CdHgS2 (Pmn21) by DFT-PBE → theoretical E_g 0.19 eV
PbZnSe2 (R-3m) by rev-vdW-DF2 → theoretical E_g 0.00 eV
NaLaPb2O6 (Amm2) by DFT-PBEsol → theoretical E_g 0.00 eV
GeSb2Se4, nanosheet by r²SCAN+rVV10 → theoretical E_g 0.26 eV
NiBrI, sheet by WC → theoretical E_g 0.29 eV
ScInSi2O7 (C2) by GW (G₀W₀@PBE) → theoretical E_g 5.54 eV
LiCaSb (P4/nmm), biaxially strained by +1% in the (001) plane by GW (G₀W₀@PBE) → theoretical E_g 1.73 eV
ZnSiN2 (R3m), biaxially strained by -1.2% in the (0001) plane by PBE0@PBE → theoretical E_g 3.00 eV
BeLu2P2S (P-6m2) by PW91 → theoretical E_g 0.89 eV
HfTi3N4 (P4/mmm) by DFT-HSE06 → theoretical E_g 0.00 eV
NbSbO5 (Cc), biaxially strained by -2.4% in the (001) plane by HSE06@PBE → theoretical E_g 3.97 eV
SnSiC2 (P3m1) by DFT-PBEsol → theoretical E_g 0.92 eV
Sr2ZnMoO6 (Fm-3m), at a pressure of 7.5 GPa by PBE0@PBE → theoretical E_g 4.74 eV; vs lab value: Sr2ZnMoO6 (I4/m) at ambient pressure: band gap = 2.7 eV (powder, diffuse reflectance)
NaBiTeSe (P3m1), P3m1 order with 17% unlike pairs by DFT-PBE → theoretical E_g 0.70 eV
rock-salt KI by GW (G₀W₀@LDA) → theoretical E_g 5.97 eV; vs lab value: band gap = 6.2 eV (B1 (NaCl-type))
tetragonal WO3 (P4/ncc) by HSE06@PBE → theoretical E_g 2.62 eV; vs lab value: WO3 (P21/c): band gap = 2.62 eV
TiTaW2N4 (P3m1), at a pressure of 3 GPa by DFT-r2SCAN → theoretical E_g 0.00 eV
In4Ga2P3As3 (Cm) by DFT-r2SCAN → theoretical E_g 0.63 eV
Ba2Bi2Se5 (P-3m1) by DFT-HSE06 → theoretical E_g 1.03 eV
ScGaN2 (P3m1) by HSEsol → theoretical E_g 3.43 eV
AlGa3O6 (R3), biaxially strained by -2% in the (0001) plane by HSE06@PBE → theoretical E_g 5.03 eV; vs lab value: Al0.5Ga1.5O3 (alloy, monoclinic beta, C2/m): band gap = 5.15 eV (film, XPS energy loss onset)
zinc-blende ZnSe, biaxially strained by -4.5% in the (001) plane by HSE06@PBE → theoretical E_g 2.13 eV; vs lab value: ZnSe (F-43m): band gap = 2.7 eV (p-type)
VMoCl4 (P2/m) by rev-vdW-DF2 → theoretical E_g 0.00 eV
In2AlN3 (P3m1) by B3LYP → theoretical E_g 1.87 eV
alpha-Ga2O3, -2% strain applied along the [0001] axis by HSE06@PBE → theoretical E_g 4.46 eV; vs lab value: unstrained Ga2O3 (α, corundum, R-3c): band gap = 5.1 eV
TaMo2ReS8 (Pmm2) by DFT-HSE06 → theoretical E_g 1.22 eV
Sb2SeTe2, nanosheet by DFT-r2SCAN → theoretical E_g 0.85 eV
double perovskite Sr2CrMoO6 (Fm-3m) by LAK (remark: doubtful) → theoretical E_g 0.00 eV
Cd6S3Se2Te (P31m) by PBE0@PBE → theoretical E_g 2.02 eV
SrO (P63/mmc), wurtzite-type initial configuration by PBE+D3 → theoretical E_g 2.64 eV; vs lab value: SrO (Fm-3m): band gap = 6.0 eV
ZnWO4, nanosheet, in-plane ε_xx = ε_yy = +1% by DFT-HSE06 → theoretical E_g 4.99 eV
Na2PdC2 (P-3m1) by DFT (LDA) → theoretical E_g 0.68 eV; vs lab value: smallest direct gap = 2.09 eV (powder, diffuse reflectance)